DFT results

r²SCAN predicts that NaCl-type LaSb (-3% equibiaxial strain in (001)) (remark: doubtful) has an average DOS within approximately ±0.2 eV of the Fermi level of 0.093 states/eV per atom. PBEsol predicts that IrCu2Al3 (P4/mmm, no. 123) has an average DOS within approximately ±0.2 eV of the Fermi level of 0.347 states/eV per atom. PBEsol gives NaCl-type ScP an average DOS within approximately ±0.2 eV of the Fermi level of 0.132 states/eV per atom, a Drude plasma energy ħω_p averaged over directions of 3.237 eV and a ρ × λ (directional average) of 35.32 10⁻¹⁶ Ω m². r²SCAN gives B2 RuAl (Pm-3m, no. 221) an average DOS within approximately ±0.2 eV of the Fermi level of 0.766 states/eV per atom and an average vF of 5.745 10⁵ m/s. In the lab, In (I4/mmm) at ambient pressure shows a plasma energy of 10.9 eV (unrestricted Drude plus two-Lorentz fit). PW91 gives face-centered tetragonal In (at p = 2 GPa) an average DOS within approximately ±0.2 eV of the Fermi level of 0.454 states/eV per atom, an average vF of 14.79 10⁵ m/s, a Drude plasma energy ħω_p averaged over directions of 10.45 eV, an ab-plane unscreened plasma frequency of 10.58 eV, an ωp ∥ c of 10.17 eV and a ρ × λ (directional average) of 7.168 10⁻¹⁶ Ω m². PBEsol predicts that ordered RuGe0.5Si0.5 (P4/mmm, no. 123) (remark: doubtful) has an average DOS within approximately ±0.2 eV of the Fermi level of 0.143 states/eV per atom. PBE gives β-Sn (I41/amd) an average DOS within approximately ±0.2 eV of the Fermi level of 0.505 states/eV per atom, an average vF of 12.30 10⁵ m/s, a Drude plasma energy ħω_p averaged over directions of 8.805 eV, an ab-plane unscreened plasma frequency of 9.120 eV, an ωp ∥ c of 8.139 eV and a ρ × λ (directional average) of 8.666 10⁻¹⁶ Ω m². PBEsol predicts that TaWMo2 (Fm-3m) has an average DOS within approximately ±0.2 eV of the Fermi level of 0.454 states/eV per atom, a Voigt–Reuss–Hill shear modulus of 124.3 GPa, a Young's modulus (Voigt–Reuss–Hill average) of 324.2 GPa, a c11 of 486.3 GPa, a c12 of 170.7 GPa and a c44 of 105.9 GPa. Experimentally, unstrained Li (Im-3m) has a plasma energy of 6.4 eV (by fitting optical data) and a plasma energy of 6.4 eV (Drude fit to optical data). PBEsol gives body-centered cubic Li (-1.6% equibiaxial strain in (001)) an average DOS within approximately ±0.2 eV of the Fermi level of 0.483 states/eV per atom, an average vF of 8.333 10⁵ m/s, a Drude plasma energy ħω_p averaged over directions of 6.712 eV, an ab-plane unscreened plasma frequency of 6.727 eV, an ωp ∥ c of 6.682 eV and a ρ × λ (directional average) of 9.421 10⁻¹⁶ Ω m². PBE predicts that HfZr2N3 (P-3m1, no. 164) has an average DOS within approximately ±0.2 eV of the Fermi level of 0.318 states/eV per atom. AM05 predicts that CuAl2-type AgIn2 (-0.5% equibiaxial strain in (001)) has an average DOS within approximately ±0.2 eV of the Fermi level of 0.389 states/eV per atom. PBEsol predicts that rocksalt NbC has an average DOS within approximately ±0.2 eV of the Fermi level of 0.361 states/eV per atom, an average vF of 8.190 10⁵ m/s, a Drude plasma energy ħω_p averaged over directions of 7.569 eV and a ρ × λ (directional average) of 7.098 10⁻¹⁶ Ω m².